- Rb2AsS3 (C2/m): DFT-HSE06 calculated E_g^dir 2.95 eV, calculated band gap including spin-orbit coupling 2.89 eV
- CuCd2GaTe4 (copper cadmium gallium telluride) (#82): DFT-HSE06 calculated E_g^dir 1.32 eV, calculated band gap including spin-orbit coupling 1.06 eV
- ScGa3S6 (scandium gallium sulfide) (#148): DFT-HSE06 calculated E_g^dir 2.53 eV, calculated band gap including spin-orbit coupling 2.19 eV
- SnGeO3 (#148): DFT-HSE06 calculated E_g^dir 3.94 eV, calculated band gap including spin-orbit coupling 2.80 eV
- InAsS3 (#36): r²SCAN+rVV10 calculated E_g^dir 1.67 eV
- Y2FeCrO6 (yttrium iron chromium oxide) (#14): DFT-HSE06 calculated E_g^dir 3.08 eV
- zincospiroffite (Zn2Te3O8): DFT-HSE06 calculated E_g^dir 4.83 eV, calculated band gap including spin-orbit coupling 4.80 eV, volumetric mass density 5.41 g/cm³, decomposition energy ΔE_d (compound minus competing phases) -11 meV per atom [lab value: band gap 3.75 eV (single crystal, optical absorption)]
- Mg2HgCdS4 (Pmn21): DFT-HSE06 calculated E_g^dir 2.72 eV, calculated band gap including spin-orbit coupling 2.71 eV
- Rb2Pd3S4 (rubidium palladium sulfide) (#70): DFT-HSE06 calculated E_g^dir 2.42 eV, calculated band gap including spin-orbit coupling 2.30 eV
- PmTiSbO6 (P312): DFT-HSE06 (remark: 4f levels left out) calculated E_g^dir 4.88 eV, calculated band gap including spin-orbit coupling 4.67 eV
- Mg2InSbN4 (Pmn21): DFT-HSE06 calculated E_g^dir 2.28 eV
- MgCd2ZnTe4 (I-4): r²SCAN+rVV10 calculated E_g^dir 1.75 eV
- LiSrSb (lithium strontium antimonide) (#62): DFT-HSE06 calculated E_g^dir 1.20 eV, calculated band gap including spin-orbit coupling 1.03 eV
- HgCd2Se2S (#44): DFT-HSE06 calculated E_g^dir 1.09 eV, calculated band gap including spin-orbit coupling 1.01 eV
- GaNbV2O8 (gallium niobium vanadium oxide) (#8): DFT-HSE06 calculated E_g^dir 2.66 eV, volumetric mass density 4.54 g/cm³, decomposition energy ΔE_d (compound minus competing phases) 34 meV per atom
- MgHgO2 (R-3m): DFT-HSE06 calculated E_g^dir 3.65 eV
- NaMgF3 (sodium magnesium fluoride) (#63): DFT-HSE06 calculated E_g^dir 9.36 eV
- CaZrGe2O7 (C2/c): DFT-HSE06 calculated E_g^dir 6.04 eV
- AgMgGaSe3 (silver magnesium gallium selenide) (#8): DFT-HSE06 calculated E_g^dir 1.36 eV, calculated band gap including spin-orbit coupling 1.29 eV
- Ag2Al2Te3S (C2): DFT-HSE06 calculated E_g^dir 2.16 eV
- Na2MgBr4 (Pbam): DFT-HSE06 calculated E_g^dir 5.17 eV
- CdZn2Se3 (Cmc21): r²SCAN+rVV10 calculated E_g^dir 1.58 eV
- LiZn2AlSe4 (lithium zinc aluminum selenide) (#121): DFT-HSE06 calculated E_g^dir 3.10 eV
- TiSi2O6 (#5): DFT-r2SCAN calculated E_g^dir 4.86 eV
- NiV2O6 (P-1): DFT-HSE06 calculated E_g^dir 3.18 eV
- ZnCN2 (#119): r²SCAN+rVV10 calculated E_g^dir 3.91 eV
- Bi4As2S3 (P-3m1): DFT-HSE06 calculated E_g^dir 1.09 eV
- Li2CoSn3O8 (R-3m): DFT-r2SCAN calculated E_g^dir 1.43 eV
- Lu2Te5O13 (#2): DFT-HSE06 calculated E_g^dir 4.34 eV
- LaVO4 (lanthanum vanadium oxide) (#14): DFT-HSE06 calculated E_g^dir 5.26 eV
- Ag2ZnP2S6 (C2/c): HSE06+D3 calculated E_g^dir 3.06 eV, calculated band gap including spin-orbit coupling 3.06 eV, volumetric mass density 4.12 g/cm³, decomposition energy ΔE_d (compound minus competing phases) -5 meV per atom
- zinc-blende GaSb (F-43m): HSE06+D3 calculated E_g^dir 1.11 eV, calculated band gap including spin-orbit coupling 0.86 eV, volumetric mass density 5.75 g/cm³, decomposition energy ΔE_d (compound minus competing phases) -186 meV per atom [lab value: band gap 0.8 eV (80 K, optical absorption edge), density 5610 kg/m³ (zincblende, 298 K)]